Computed values

## CaCd2As2 in P-3m1
PBE0@PBE results
computed E_gap: 1.43 eV

## MgSnN2 in R3m, (11-20) face, 3.4 Å film
r2SCAN+D3(BJ) results
remark: doubtful: it includes the strain energy of another functional's geometry
surface formation energy: 1.48 J/m^2

## SiP, neutral antisite Si on the P sublattice (site 1 of 3) in a sheet, 36-atom cell
HSE06@PBE results
remark: doubtful
EA: 4.70 eV

## Ni3Al4 in C2/m
SevenNet-l3i5 (machine-learned potential) results
cell volume per atom: 14.1 Å^3/atom

## zincblende CdTe
r2SCAN results
cell volume per atom: 34.9 Å^3/atom
experiment: volume 34.01 Å³/atom (diffraction)

## Fe3Co2Ni in Cmmm
MACE-MPA-0 (machine-learned potential) results
remark: doubtful: it relaxed to a cell whose proportions differ from the given one's by over 8%
bulk modulus B_0: 193 GPa

## orthorhombic NiGe in Pnma, (100) surface, 8.0 Å film
LDA results
DOS within ~0.2 eV of E_F: 0.529 states/eV per atom

## Th2Al in I4/mcm
r2SCAN results
cell volume per atom: 28.2 Å^3/atom

## SiO2 in Cc
LAK results
remark: doubtful: it includes the strain energy of another functional's geometry
ΔH_f: -3.06 eV/atom
experiment: formation enthalpy -907.4 kJ/mol (298.15 K, assessed thermochemical data)

## NiPdSi2 in P21
r2SCAN results
lattice parameter a: 4.472 Å
lattice parameter b: 4.881 Å
c-axis lattice parameter: 4.665 Å
ρ: 7.224 g/cm3
average distance from each atom to its closest neighbor: 2.392 Å
β (conventional cell): 92.49 deg

## SrSbSe2F in P4/nmm, ultrathin sheet, 1 layer
r2SCAN+D3(BJ) results
ΔH_f: -1.87 eV/atom

## AlNbO4 in Pnc2, (010) face, 11.5 Å film
LDA results
VBM depth below vacuum: 7.43 eV